DFT (r2SCAN) gives K₂Mg₂SbBi (I4̄m2) an energy relative to the P4mm order of -0.323 meV/atom.
hybrid DFT (HSE06) gives Fe4CoNi2 (Fmm2) (+1% biaxial strain in the (001) plane) a computed band gap of 0.00 eV.
rev-vdW-DF2 predicts that V₂PdS₆ (C2/m) has a density of states within about 0.2 eV of the Fermi level of 0.660 states/eV per atom.
In experiments on unstrained Si3N4 (P63/m), the volume is 10.39 Å³/atom (150 K, diffraction). GFN1-xTB (tight binding) predicts that β-Si₃N₄ (P6₃/m) (-0.8% axial strain in the [0001] direction) has a volume of 11.3 Å³ per atom.
DFT-PBEsol predicts that FeCr₃Hf₂ (R3̄m) has a volume of 14.0 Å³ per atom.
DFT-PBEsol gives GaCo₄Mn₃ (I4₁/amd) an energy of formation of -0.12 eV per atom.
MACE-MPA-0 (machine-learned potential) predicts that Bi₂NiLa (P4/nmm) (remark: without LO-TO splitting) has a top optical phonon of 138 cm⁻¹.
DFT-PBEsol predicts that Ga₂InB₃As₆ (P3m1) has a shear modulus (Hill average) of 43.80 GPa, a Young's modulus (Hill average) of 112.4 GPa, an elastic constant C11 of 137.6 GPa, an elastic constant C12 of 56.16 GPa, an elastic constant C13 of 45.55 GPa and an elastic constant C33 of 220.6 GPa.
DFT (r2SCAN) predicts that CuCoTi (I4mm) (at 7.5 GPa) has a change in volume of -4.180 %.
r2SCAN+SOC predicts that SrGeTe₂ (P4/mmm) has a mean electron mass of 0.11 electron masses.
MS0 gives CdPb₃S₄ (Imma) a mean electron mass of 0.27 electron masses.
r2SCAN+D3(BJ) gives C4H2N10O7 (Pc) (at 3 GPa) (remark: doubtful) a mean electron mass of 4.54 electron masses.
PET-OMat-S (machine-learned potential) gives Al₄CoCe (Cmcm) (remark: without LO-TO splitting) a top optical phonon of 405 cm⁻¹.
PET-MAD-S 1.6 (machine-learned potential) gives ZnAg₂Sc (Fm3̄m) a shear modulus (Hill average) of 19.85 GPa, a Young's modulus (Hill average) of 55.49 GPa, an elastic constant C11 of 97.83 GPa, an elastic constant C12 of 86.94 GPa, an elastic constant C44 of 43.43 GPa and a Poisson's ratio (Hill average) of 0.398.
HSE06+D3(BJ) gives TlGeS3 (P-31m) a computed band gap of 0.91 eV.
r2SCAN+rVV10 gives Pt₃Zr₂SSe₉ (Cm) (remark: doubtful: it includes the strain energy of another functional's geometry) an energy of formation of -0.86 eV per atom.
SevenNet-l3i5 (machine-learned potential) gives SnGeTe2 (P4/mmm) an elastic constant C44 of 14.54 GPa, a Poisson's ratio (Hill average) of 0.248, a longitudinal speed of sound in a polycrystal of 3.673 km/s, a transverse speed of sound in a polycrystal of 2.127 km/s and an elastic Debye temperature of 225.6 K.
DFT-PBEsol gives MgIrNiIn (F-43m) an energy of formation of -0.23 eV per atom.
r2SCAN+D3(BJ) gives PdPt₃Se₈ (C2/m) (remark: doubtful: the gap is so narrow that the bands may be crossed or inverted) a computed band gap of 0.09 eV.
MS2 gives Ni₄Co₅WMo₂ (Pmm2) (at 4 GPa) a density of states within about 0.4 eV of the Fermi level of 1.152 states/eV per atom.
hybrid DFT (HSE06) gives ReOF₄ (C2/c) a net moment of 0.17 μB per atom.
MACE-MPA-0 (machine-learned potential) predicts that ordered VReSe₂.₅Te₁.₅ (P3m1) (remark: doubtful: it includes the strain energy of another functional's geometry) has an energy of formation of -0.26 eV per atom.
DFT (r2SCAN) predicts that V₃Se₄ (P1̄) (+0.75% axial strain in the [100] direction) has a density of states within about 0.4 eV of the Fermi level of 0.469 states/eV per atom and a largest spin moment on one atom of 1.998 μB.
PBEsol+DMFT predicts that VWTa₂Se₈ (P3m1) has a computed band gap of 0.00 eV.
MACE-MPA-0 (machine-learned potential) predicts that CaIr2In2 (I4/mmm) (started as I4/mmm) has a volume of 22.2 Å³ per atom.
mBJ predicts that ordered Sr₀.₅Ca₀.₅Y₂O₄ (F4̄3m) has a computed smallest direct gap of 5.736 eV.
SCAN predicts that SrAlO3 (Pm-3m) (on the lattice of SrFeO3) has a density of states within about 0.2 eV of the Fermi level of 0.744 states/eV per atom.
Stillinger-Weber (force field) predicts that Si (C2/m) ((010)-plane biaxial strain: +3.6%, cell clamped out of plane) has an energy relative to the unstrained cell of 34.73 meV/atom and a mean in-plane stress, positive in tension of 6.804 GPa.
MACE-MPA-0 (machine-learned potential) predicts that ZnPt₂Co (P4mm) has a shear modulus (Hill average) of 68.23 GPa, a Young's modulus (Hill average) of 182.8 GPa, an elastic constant C11 of 320.3 GPa, an elastic constant C12 of 107.8 GPa, an elastic constant C13 of 167.5 GPa and an elastic constant C33 of 204.3 GPa.
rMS-RPBEl gives Nb₂Si₃C₅ (I4̄m2) a density of states within about 0.2 eV of the Fermi level of 0.249 states/eV per atom.
DFT-PBEsol predicts that In₅N₂P₂Sb (R3m) (at 2 GPa) has a volume of 22.0 Å³ per atom.
rMS-RPBEl predicts that Sn₃S (Pmm2) has a volume of 27.3 Å³ per atom.